Calculated properties

When the (110) facet of TiRuFeAl intermetallic (space group F-43m, #216) (4.2 Å film) is calculated with BEEF-vdW (remark: doubtful), the net magnetization is 0.38 μ_B/atom.
When a neutral Ga vacancy (site 3 of 3) in Ba2In3Ga4Sn (space group P-4m2) (30-atom cell, from the pure elements) is calculated with PET-OMat-S (machine-learned potential), the defect formation energy is 0.57 eV.
We ran HSE06 on a thallium dopant on a cadmium site (TlCd) in chalcopyrite CdSiAs2 (space group I-42d, #122) (25% Tl) and found that its calculated maximum gap around the Fermi energy is 0.322 eV and its calculated energy gap between occupied and unoccupied states is 0.000 eV. Measurements on undoped CdSiAs2 (I-42d) find a band gap of 1.55 eV.
When a neutral silicon-on-palladium antisite (SiPd) in hafnium palladium nickel silicide Hf3PdNiSi3 (space group Amm2, #38) (48-atom cell, from the pure elements) is calculated with TM (remark: doubtful: it includes the strain energy of another functional's geometry), the defect formation energy is 0.96 eV.
When CaMg2Ir (space group Cmcm) is calculated with rMS-RPBEl, the D(E) averaged from about 0.4 eV below to about 0.4 eV above EF is 0.425 states/eV per atom.
When the (010) facet of potassium gold cadmium sulfide KAuCdS2 (space group P2/c, #13) (10.7 Å film) is calculated with r2SCAN, the CBM depth below vacuum is 2.62 eV.
We ran r2SCAN on the (11-20) facet of lithium uranium nitride Li2UN2 (space group P-3m1, #164) (3.4 Å film) and found that its net magnetization is 0.40 μ_B/atom.
When MgGd3AlS7 (space group P63) is calculated with PBEsol, the maximum atom-resolved spin moment is 6.925 μ_B.
We ran PBEsol on a lithium dopant on an iridium site (LiIr) in A15 IrCr3 (1 in 8) and found that its energy of substitution is 1.91 eV.
When MoSSe (space group Pnnm, #58) is calculated with r2SCAN+rVV10, the calculated lowest direct band-gap energy E_dir is 1.487 eV.
When ScRuIn intermetallic (space group I4mm, #107) is calculated with PBEsol (remark: without LO-TO splitting), the highest phonon wavenumber at q = 0 (without LO–TO splitting) is 280 cm-1.
When the neutral rubidium self-interstitial (Rb_i) in rubidium platinum hydride Rb3PtH5 (space group P4/mbm, #127) (36-atom cell, from the pure elements) is calculated with r2SCAN, the defect formation energy is 1.72 eV.
We ran LDA on a nanosheet of cadmium iodide CdI2 (space group R-3m, #166) (2 layers) and found that its effective mass of electrons is 0.43 m_0.
When Pt2Pd3Zn2 intermetallic (space group C2/m, #12) is calculated with r2SCAN, the D(E) averaged from about 0.2 eV below to about 0.2 eV above EF is 0.573 states/eV per atom.
When a neutral nickel vacancy (Vac_Ni) in vanadium nickel phosphide VNiP (space group P-62m, #189) (27-atom cell, from the pure elements) is calculated with SCAN+rVV10 (remark: doubtful: it includes the strain energy of another functional's geometry), the defect formation energy is 1.33 eV.
When Sn substituting for Ge in Sr2Rh5Ge4 (space group Fmmm) (1 in 12) is calculated with r2SCAN, the D(E) averaged from about 0.4 eV below to about 0.4 eV above EF is 0.364 states/eV per atom.